At the PBEsol level, tetragonal Th₂N₂Se in I4/mmm shows an elastic stiffness constant C13 of 39.55 GPa, an elastic stiffness constant C33 of 124.9 GPa, an elastic stiffness constant C44 of 4.50 GPa and a ν_VRH of 0.354.
According to PBE+D3(BJ), Bi3SbS6 in R-3m has an elastic stiffness constant C13 of 21.10 GPa, an elastic stiffness constant C33 of 39.14 GPa and an elastic stiffness constant C44 of 23.02 GPa.
According to LDA, tetragonal NaInSe in P4/mmm has an elastic stiffness constant C13 of -3.00 GPa, an elastic stiffness constant C33 of 119.0 GPa, an elastic stiffness constant C44 of 4.36 GPa, a ν_VRH of 0.276, a longitudinal wave velocity of the polycrystalline aggregate of 3.139 km/s and a polycrystalline transverse sound velocity of 1.746 km/s.
According to PBE, trigonal Zn₄SSeTe₂ in P3m1 has an elastic stiffness constant C13 of 28.76 GPa, an elastic stiffness constant C33 of 102.2 GPa, an elastic stiffness constant C44 of 20.21 GPa, a ν_VRH of 0.295, a longitudinal wave velocity of the polycrystalline aggregate of 4.024 km/s and a polycrystalline transverse sound velocity of 2.169 km/s.
According to PBEsol, rhombohedral GaBi₂ScO₆ in R3̄ has an elastic stiffness constant C13 of 48.37 GPa, an elastic stiffness constant C33 of 180.4 GPa, an elastic stiffness constant C44 of 52.52 GPa, a ν_VRH of 0.259, a longitudinal wave velocity of the polycrystalline aggregate of 4.964 km/s and a polycrystalline transverse sound velocity of 2.833 km/s.
According to PBEsol, rhombohedral NbTaAg₂O₆ in R3̄ has an elastic stiffness constant C13 of 156.9 GPa, an elastic stiffness constant C33 of 267.0 GPa, an elastic stiffness constant C44 of 73.22 GPa, a ν_VRH of 0.343, a longitudinal wave velocity of the polycrystalline aggregate of 5.936 km/s and a polycrystalline transverse sound velocity of 2.903 km/s.
At the PBE level, CuO in P63mc shows an elastic stiffness constant C13 of 114.6 GPa, an elastic stiffness constant C33 of 228.8 GPa, an elastic stiffness constant C44 of 16.07 GPa, a ν_VRH of 0.427, a longitudinal wave velocity of the polycrystalline aggregate of 5.260 km/s and a polycrystalline transverse sound velocity of 1.881 km/s. As measured, CuO (C2/c) has a Poisson's ratio of 0.31 (polycrystal, measured elastic data extrapolated to full density).
According to LDA, trigonal ZnMgSe₂ in P3m1 has an elastic stiffness constant C13 of 37.83 GPa, an elastic stiffness constant C33 of 104.7 GPa and an elastic stiffness constant C44 of 15.89 GPa.
At the LDA level, MgCdHgSe3 in P3m1 shows an elastic stiffness constant C13 of 41.84 GPa, an elastic stiffness constant C33 of 76.62 GPa, an elastic stiffness constant C44 of 11.06 GPa, a ν_VRH of 0.392, a longitudinal wave velocity of the polycrystalline aggregate of 3.549 km/s and a polycrystalline transverse sound velocity of 1.499 km/s.
According to PBEsol, hexagonal FeCo in P6̄m2 has an elastic stiffness constant C13 of 171.3 GPa, an elastic stiffness constant C33 of 598.8 GPa, an elastic stiffness constant C44 of 119.2 GPa, a ν_VRH of 0.282, a longitudinal wave velocity of the polycrystalline aggregate of 7.290 km/s and a polycrystalline transverse sound velocity of 4.016 km/s.
At the r²SCAN level, InAlSb2 in P3m1 shows an elastic stiffness constant C13 of 23.70 GPa, an elastic stiffness constant C33 of 105.1 GPa, an elastic stiffness constant C44 of 21.42 GPa, a ν_VRH of 0.271, an empirical Vickers hardness estimate of 4.015 GPa and a longitudinal wave velocity of the polycrystalline aggregate of 4.129 km/s.
According to LDA, AlB3N2P2 in P-6m2 has an elastic stiffness constant C13 of -4.69 GPa, an elastic stiffness constant C33 of 28.96 GPa, an elastic stiffness constant C44 of 10.40 GPa and a ν_VRH of 0.287.
According to optB88-vdW, trigonal Ge₃Br₂I₄ in P3̄m1 has an elastic stiffness constant C13 of 10.06 GPa, an elastic stiffness constant C33 of 24.64 GPa, an elastic stiffness constant C44 of 6.09 GPa and a ν_VRH of 0.287.
According to PBEsol, trigonal YScN₂ in P3m1 has an elastic stiffness constant C13 of 96.91 GPa, an elastic stiffness constant C33 of 201.9 GPa, an elastic stiffness constant C44 of 104.9 GPa, a ν_VRH of 0.339, a longitudinal wave velocity of the polycrystalline aggregate of 6.865 km/s and a polycrystalline transverse sound velocity of 3.386 km/s.
At the PBEsol level, trigonal Cu₂ClBr in P3m1 shows an elastic stiffness constant C13 of 46.24 GPa, an elastic stiffness constant C33 of 89.13 GPa and an elastic stiffness constant C44 of 9.14 GPa.
At the PBE level, rhombohedral TaGaC₂ in R3m shows an elastic stiffness constant C13 of 91.17 GPa, an elastic stiffness constant C33 of 263.3 GPa, an elastic stiffness constant C44 of 45.34 GPa, a ν_VRH of 0.320, a longitudinal wave velocity of the polycrystalline aggregate of 5.431 km/s and a polycrystalline transverse sound velocity of 2.793 km/s.
According to r²SCAN, tetragonal TiH₂ has an elastic stiffness constant C13 of 128.6 GPa, an elastic stiffness constant C33 of 167.5 GPa, an elastic stiffness constant C44 of 15.74 GPa, a ν_VRH of 0.441, a longitudinal wave velocity of the polycrystalline aggregate of 6.701 km/s and a polycrystalline transverse sound velocity of 2.179 km/s.
According to r²SCAN, InGaAl2Sb4 in P-4m2 has an elastic stiffness constant C13 of 38.05 GPa, an elastic stiffness constant C33 of 79.60 GPa, an elastic stiffness constant C44 of 37.67 GPa, a ν_VRH of 0.259, an empirical Vickers hardness estimate of 4.518 GPa and a longitudinal wave velocity of the polycrystalline aggregate of 4.325 km/s.
According to PBEsol, YGaS3 in R3c (at 0.5 GPa) has an elastic stiffness constant C13 of 49.08 GPa, an elastic stiffness constant C33 of 64.11 GPa, an elastic stiffness constant C44 of 24.39 GPa, a ν_VRH of 0.343, a longitudinal wave velocity of the polycrystalline aggregate of 5.151 km/s and a polycrystalline transverse sound velocity of 2.515 km/s.
At the PBE level, hexagonal In₂Zn₂O₅ in P6₃/mmc shows an elastic stiffness constant C13 of 80.25 GPa, an elastic stiffness constant C33 of 199.7 GPa, an elastic stiffness constant C44 of 42.03 GPa, a ν_VRH of 0.353, a longitudinal wave velocity of the polycrystalline aggregate of 5.618 km/s and a polycrystalline transverse sound velocity of 2.679 km/s.
According to vdW-DF-C09, trigonal Zn₂SeTe in P3m1 has an elastic stiffness constant C13 of 42.82 GPa, an elastic stiffness constant C33 of 118.7 GPa, an elastic stiffness constant C44 of 20.16 GPa, a ν_VRH of 0.341, a longitudinal wave velocity of the polycrystalline aggregate of 4.148 km/s and a polycrystalline transverse sound velocity of 2.036 km/s.
According to LAK, WZ InP has an elastic stiffness constant C13 of 34.68 GPa, an elastic stiffness constant C33 of 143.0 GPa, an elastic stiffness constant C44 of 24.43 GPa, a ν_VRH of 0.310, an empirical Vickers hardness estimate of 4.365 GPa and a longitudinal wave velocity of the polycrystalline aggregate of 4.811 km/s. Measurements on InP (F-43m) find a Knoop hardness of 5.4 GPa. Measurements on InP (zincblende, F-43m) find a Poisson's ratio of 0.369 (single crystal, 300 K, stress and transverse strain within {111} plane, from measured elastic constants, ultrasonic wave velocities) and a longitudinal speed of sound of 5.13 km/s (300 K).
At the GFN1-xTB (tight binding) level, B2NP in R3m shows an elastic stiffness constant C13 of 93.99 GPa, an elastic stiffness constant C33 of 579.8 GPa, an elastic stiffness constant C44 of 161.2 GPa, a ν_VRH of 0.184, an empirical Vickers hardness estimate of 25.79 GPa and a longitudinal wave velocity of the polycrystalline aggregate of 11.97 km/s.
According to LDA, rhombohedral SnBi₂PbO₆ in R3 has an elastic stiffness constant C13 of 62.49 GPa, an elastic stiffness constant C33 of 61.36 GPa, an elastic stiffness constant C44 of 29.17 GPa, a ν_VRH of 0.410, a longitudinal wave velocity of the polycrystalline aggregate of 3.368 km/s and a polycrystalline transverse sound velocity of 1.318 km/s.